{"formula": "Tl13Cr4Si4", "sg": "Imm2, orthorhombic", "xc": "PBE", "max. atomic spin moment ms [μB]": 3.060}
{"formula": "InSc3YN5", "sg": "R3m, rhombohedral", "xc": "PBE", "theoretical minimum direct band gap [eV]": 1.292}
{"formula": "Nb2TiHfO8", "sg": "C222, orthorhombic", "xc": "PBEsol", "magnetization M [μB/atom]": 0.1}
{"formula": "ZnCdTe2", "sg": "P-4m2, tetragonal", "case": "+2.4% biaxial (110) strain at constant perpendicular cell length", "xc": "PET-OMat-S (machine-learned potential)", "remark": "without LO-TO splitting", "highest phonon wavenumber at q = 0 (without LO–TO splitting) [1/cm]": 152}
{"formula": "Cd2SSe", "case": "2D slab", "xc": "PBEsol", "remark": "doubtful", "VBM depth below vacuum [eV]": 4.9}
{"formula": "CdMgTe2", "sg": "R3m, rhombohedral", "case": "-3% biaxial (0001) strain at constant perpendicular cell length", "xc": "PBEsol", "directional harmonic mean hole mass ⟨1/mh*⟩⁻¹ [m₀]": 0.259, "strain-induced change in total energy [meV per atom]": 18.94, "mean in-plane stress σ∥ (positive = tensile) [GPa]": -3.075}
{"formula": "Al5As2Sb3", "sg": "I-4m2", "case": "+1% biaxial strain in the (001) plane", "xc": "PBEsol", "remark": "without LO-TO splitting", "highest phonon wavenumber at q = 0 (without LO–TO splitting) [1/cm]": 346}
{"formula": "ZrGeSi2O8", "sg": "C2, monoclinic", "case": "biaxial ε∥ = -4.5%, (100) plane", "xc": "rigid-ion Morse (force field)", "strain-induced change in total energy [meV per atom]": 2.376, "mean in-plane stress σ∥ (positive = tensile) [GPa]": -0.531}
{"formula": "Sn4Ni4La3", "sg": "Immm, orthorhombic", "xc": "PBE", "ΔEf [eV/atom]": -0.6}
{"formula": "D022 titanium trialuminide", "xc": "PBE", "remark": "without LO-TO splitting", "highest phonon wavenumber at q = 0 (without LO–TO splitting) [1/cm]": 347}
{"formula": "InAuSTe", "sg": "R3m, rhombohedral", "xc": "LAK", "theoretical electronic band gap [eV]": 0.0}
{"formula": "InSc3N4", "sg": "R-3m, rhombohedral", "xc": "SevenNet-0 (machine-learned potential)", "bulk modulus B0 [GPa]": 177}
{"formula": "GeSb2SeTe3", "case": "2D slab, uniaxial strain of +3.6% in the sheet plane, transverse to the shortest primitive vector, no Poisson relaxation", "xc": "PBE", "strain-induced change in total energy [meV per atom]": 6.931, "uniaxial stress as force per unit width (positive for tension) [N/m]": 2.744}
{"formula": "Nb5Te4", "sg": "I4/m", "xc": "r²SCAN", "density of states within about 0.2 eV of the Fermi energy [states/eV per atom]": 0.578}
{"formula": "Cd7SSe2Te4", "sg": "Cm, monoclinic", "case": "biaxial ε∥ = +1.6%, (001) plane", "xc": "PBE", "theoretical minimum direct band gap [eV]": 0.390}
{"formula": "AlInO3", "sg": "R32, rhombohedral", "xc": "HSE03", "theoretical minimum direct band gap [eV]": 4.329}
{"formula": "Al2In3P5", "sg": "Imm2, orthorhombic", "xc": "PBEsol", "longitudinal wave velocity of the polycrystalline aggregate [km s⁻¹]": 5.598, "transverse acoustic velocity vT in polycrystalline form [km s⁻¹]": 3.061, "Debye temperature (elastic) [K]": 356.1}
{"formula": "Ru3W", "sg": "Pmmm, orthorhombic", "xc": "PBEsol", "transverse acoustic velocity vT in polycrystalline form [km s⁻¹]": 3.417, "Debye temperature (elastic) [K]": 470.9}
{"formula": "Al2B3N4P", "sg": "Cm, monoclinic", "xc": "LDA", "theoretical electronic band gap [eV]": 0.2}
{"formula": "Ti3TaSi4", "sg": "Pmmm, orthorhombic", "xc": "LDA", "density of states within about 0.2 eV of the Fermi energy [states/eV per atom]": 0.563}
{"formula": "MoTaTe4", "sg": "P-6m2, hexagonal", "xc": "rev-vdW-DF2", "mean atomic volume [Å³ per atom]": 26}
{"formula": "ZnCu", "sg": "P4/mmm, tetragonal", "xc": "LDA", "ΔEf [eV/atom]": -0.1, "lab value": "ZnCu (Pm-3m): formation enthalpy = -23 kJ/mol, or -0.12 eV/atom"}
{"formula": "Ni3Sn2Bi2", "sg": "Cm", "case": "at 9 GPa", "xc": "LDA", "density of states within about 0.2 eV of the Fermi energy [states/eV per atom]": 0.396}
{"formula": "Ta2HfSi6", "sg": "C222, orthorhombic", "case": "biaxial ε∥ = +0.8%, (010) plane", "xc": "WC", "density of states within about 0.2 eV of the Fermi energy [states/eV per atom]": 0.221}
{"formula": "Pb3STe2", "sg": "I4/mmm, tetragonal", "case": "uniaxially strained by +1.2% along [001]", "xc": "PBE", "strain-induced change in total energy [meV per atom]": 1.456, "uniaxial tensile stress (negative in compression) [GPa]": 1.140}
{"formula": "FePdCo2", "sg": "P21/m, monoclinic", "case": "biaxial ε∥ = -0.75%, (001) plane", "xc": "PBEsol", "density of states within about 0.2 eV of the Fermi energy [states/eV per atom]": 1.074, "spin polarisation near the Fermi level [%]": -70.30, "max. atomic spin moment ms [μB]": 2.579, "strain-induced change in total energy [meV per atom]": 0.520, "mean in-plane stress σ∥ (positive = tensile) [GPa]": -0.970}
{"formula": "NiCoFe2", "sg": "P-6m2, hexagonal", "xc": "PBEsol", "cell length a [angstrom]": 2.454, "theoretical density [g/cc]": 9.004, "average nearest-neighbor distance ⟨dNN⟩ [angstrom]": 2.454}
{"formula": "Ni4Co2FeMn", "sg": "Pmm2, orthorhombic", "xc": "PBE", "remark": "doubtful: it includes the strain energy of another functional's geometry", "ΔEf [eV/atom]": 0.0}
{"formula": "gamma-CuTi", "case": "at 2 gigapascals", "xc": "EAM (force field)", "mean atomic volume [Å³ per atom]": 15, "lab value": "CuTi (P4/nmm) at ambient pressure: volume = 14.22 Å³/atom (diffraction)"}
{"formula": "WMo3S8", "sg": "Cmcm", "xc": "GFN1-xTB (tight binding)", "remark": "doubtful: it relaxed to a cell whose proportions differ from the given one's by over 8%", "bulk modulus B0 [GPa]": 56}
{"formula": "RuNb", "sg": "P4/mmm, tetragonal", "xc": "PBE", "cell length a [angstrom]": 3.054, "c [angstrom]": 3.414, "theoretical density [g/cc]": 10.12, "average nearest-neighbor distance ⟨dNN⟩ [angstrom]": 2.752, "shortest center-to-vertex distance in the Ru coordination polyhedron [angstrom]": 2.752, "longest center-to-vertex distance in the Ru coordination polyhedron [angstrom]": 3.414, "lab value": "a = 3, c = 3.38 Å (diffraction)"}
{"formula": "PbSnSeTe", "sg": "R3m", "case": "at 2 GPa", "xc": "HSE06@PBE", "remark": "doubtful: the step to a band edge, which was taken from another method's bands, may not hold here", "theoretical electronic band gap [eV]": 0.0}